First-principles data

Task: estimate the GGA-PBEsol result for Mg$_{4}$Au$_{4}$GaSn$_{3}$ in P$\bar{4}$3m (same cell size and shape as Mg$_{4}$Au$_{4}$Al$_{3}$Ga).
Answer: density of states N(E) averaged over approximately E$_{F}$ ± 0.4 eV 0.314 states/eV per atom

Task: estimate the SG4 result for MgRh2In in Fm-3m.
Answer: mean atomic volume 15.4 A^3/atom

Task: estimate the r2SCAN-L result for In$_{3}$Ga$_{2}$P$_{4}$As in Imm2.
Answer: CBM effective mass 0.07 m_e

Task: estimate the DD-r2SCANH+SOC result for MgZn3Te2SSe in Amm2.
Answer: theoretical energy gap 2.24 eV

Task: estimate the SCAN+rVV10 result for Sr$_{2}$CuPdAl$_{6}$ in Amm2.
Answer: ΔE$_{f}$ -0.47 eV atom⁻¹

Q: What does GGA-PBEsol give for InGa$_{3}$NAs$_{3}$ in Amm2?
A: The mean atomic volume is 20.8 A^3/atom.

Task: estimate the HSE result for In2AlNAs2 in P3m1.
Answer: density of states N(E) averaged over approximately E$_{F}$ ± 0.2 eV 0.067 states/eV per atom

Q: What does PET-OMat-S (machine-learned potential) give for TiTaNb$_{2}$ in F$\bar{4}$3m?
A: The K$_{0}$ is 147 GPa.

Task: estimate the r²SCAN result for Ga$_{3}$AlPAs$_{3}$ in Pmm2 ([010] axis strained uniaxially by -1.5%).
Answer: static k value 12.0

Q: What does PBEsol+DMFT give for Fe$_{2}$Pd$_{4}$CuPt in Cmmm (8 GPa)?
A: The max. long-lived d moment (PM state) is 2.953 Bohr magnetons and the max. d-shell μ$_{inst}$ is 3.064 Bohr magnetons.

Q: What does GGA-PBEsol give for monoclinic Cu2GeS3 in Cc (-0.75% biaxial strain in the (001) plane) (remark: without LO-TO splitting)?
A: The highest-frequency Γ mode without LO–TO splitting is 395 1/cm.

Task: estimate the GGA-PBEsol result for CuGa$_{2}$AsS$_{2}$ in I$\bar{4}$m2.
Answer: single-crystal elastic constant C44 49.44 GPa, Poisson's ratio from the Hill-averaged bulk and shear moduli 0.293, longitudinal wave velocity of the polycrystalline aggregate 5.202 km s⁻¹, shear sound speed (polycrystalline) 2.812 km s⁻¹ and Debye characteristic temperature from elastic data 345.9 K

Task: estimate the MACE-MPA-0 (machine-learned potential) result for CGa₂Mn₂Y in No. 123 (-2% uniaxial strain along [100]).
Answer: energy relative to the unstrained structure 3.866 meV atom⁻¹ and tension-positive uniaxial stress -4.301 GPa

Q: What does LDA give for β-indium monoselenide ([11$\bar{2}$0] axis strained uniaxially by +0.5%)?
A: The energy relative to the unstrained structure is 0.134 meV atom⁻¹ and the tension-positive uniaxial stress is 0.302 GPa.

Q: What does GW (G₀W₀@PBE) give for cubic strontium chloride?
A: The theoretical energy gap is 7.64 eV.
Experiment gives it a band gap of 7.5 eV (Cl K and L2).

Q: What does HSE give for AlZrTa in Cmme?
A: The theoretical energy gap is 0.00 eV.

Q: What does optB88-vdW give for Ti$_{4}$In$_{3}$ in P6/mmm?
A: The ΔE$_{f}$ is 0.02 eV atom⁻¹.

Task: estimate the WC result for GaAlN$_{2}$ in P3m1.
Answer: theoretical energy gap 2.79 eV

Q: What does revTPSS give for ZrSe$_{2}$ (zirconium diselenide) in P2$_{1}$/m (same cell size and shape as ZrS$_{2}$)?
A: The theoretical lowest direct band-gap energy E$_{dir}$ is 0.457 eV.
When unstrained ZrSe2 (P-3m1) is measured, the smallest direct gap is 1.61 eV.

Q: What does BLYP give for WTiN in C2/m?
A: The density of states N(E) averaged over approximately E$_{F}$ ± 0.2 eV is 0.652 states/eV per atom.

Task: estimate the r2SCAN+rVV10 result for PtTe in R$\bar{3}$m ([1$\bar{1}$00] axis strained uniaxially by -2.4%).
Answer: density of states N(E) averaged over approximately E$_{F}$ ± 0.2 eV 0.444 states/eV per atom and avg. Fermi velocity v$_{F}$ 8.245 10⁵ m/s

Q: What does HSE give for Sr$_{2}$SSe in P4/mmm (ε$_{biax}$ = -1.5% in the (110) plane)?
A: The theoretical energy gap is 3.19 eV.

Q: What does sX-LDA give for Be$_{2}$Zn$_{2}$Se$_{3}$Te in R3m?
A: The mean atomic volume is 20.8 A^3/atom.

Q: What does GGA-PBEsol give for rock-salt gallium telluride (uniaxially strained by -3% along [111], zero transverse strain)?
A: The lowest zone-centre optic mode frequency (negative when imaginary) is 98.79 1/cm.